Simulation summary

## BaAgScTe2Se (Cmcm)
r2SCAN+rVV10 results
elastic tensor component C44: 26.2 GPa
elastic tensor component C55: 25.3 GPa
elastic tensor component C66: 31.6 GPa

## Cs3ZnF5 (I4/mcm)
r²SCAN results
E_form: -2.83 eV/atom

## Zr3Ni4As4 (Pm)
r²SCAN results
elastic tensor component C11: 218 GPa
elastic tensor component C12: 95.2 GPa
elastic tensor component C13: 98.2 GPa
elastic tensor component C22: 229 GPa
elastic tensor component C23: 110 GPa
elastic tensor component C33: 248 GPa

## BaAgI3 (C2/m)
r2SCAN + spin-orbit coupling results
Eg (r2SCAN+SOC): 3.12 eV

## AgB12H12 (P-1)
r2SCAN+rVV10 shifted to the HSE06 gap results
theoretical optical absorption onset relative to Eg: 0.12 eV
direct optical absorption onset E_onset at 10 μm⁻¹: 1.07 eV
optical absorption coefficient for vertical transitions at a wavelength of 589 nm: 31 per μm
ideal PCE at 0.5 μm absorber thickness (direct transitions only): 23.9 %

## HfZr4O (C2/c)
r²SCAN results
Vzz(Hf): 8.99 ×10²¹ V/m²
(Vxx − Vyy)/Vzz at the Hf site: 0.02
Hf quadrupolar coupling magnitude: 732 MHz
highest Hf NQR frequency: 157 MHz
Vzz(O): -0.44 ×10²¹ V/m²
(Vxx − Vyy)/Vzz at the O site: 0.53

## C14H19N (P-1)
r2SCAN+rVV10 results
effective mass of electrons: 5.10 m0

## pyrite-type RhTe2
r²SCAN results
C_abs/V of a small sphere in water (400–700 nm): 9.5 μm²/μm³
C_abs/V of a small sphere in water (700–1350 nm): 7.0 μm²/μm³

## NaSbTe2 (R-3m)
r2SCAN+rVV10 results
electron eff. mass (ab plane): 0.13 m0
electron effective mass along c: 0.86 m0

## Y3MgIr2 (P4/mmm)
r²SCAN results
PDOS(EF) of yttrium 4d orbitals per eV per atom of Y: 0.38
PDOS(EF) of iridium 5d orbitals per eV per atom of Ir: 0.55

## NaCaPS4 (P21/m)
r²SCAN results
hole eff. mass (b direction): 0.63 m0
hole mass along an axis tilted 9° from [10−1]: 3.1 m0
hole mass along an axis tilted 21° from [101]: 6.5 m0

## Y2Pd9Ag (P4/mmm)
r²SCAN results
atomic volume: 16.6 A^3/atom

## LaPt2O4 (I41/a)
r²SCAN results
compression modulus: 161 GPa

## AgCu2PS4 (Pmn2_1)
r²SCAN results
a-axis hole effective mass: 0.62 m0
hole eff. mass (b direction): 0.74 m0
mh* (∥ c): 1.5 m0

## AgGaTe2 (P2_1/c)
r2SCAN+rVV10 results
pressure derivative of the band gap: 39.8 meV/GPa
theoretical dE_g/d ln V: -1.70 eV
theoretical direct-gap volume deformation potential aV: -2.55 eV
incompressibility K: 42.6 GPa
expt.: AgGaTe2 (I-42d): bulk modulus = 41.2 GPa (by x-ray diffraction under pressure, on a powder)

## KCaAlF6 (Imma)
r²SCAN results
Ca quadrupolar coupling magnitude: 4.59 MHz
highest Ca NQR frequency: 0.912 MHz
Vzz(Al): 2.46 ×10²¹ V/m²
(Vxx − Vyy)/Vzz at the Al site: 0.00
Al quadrupolar coupling magnitude: 8.71 MHz
highest Al NQR frequency: 2.61 MHz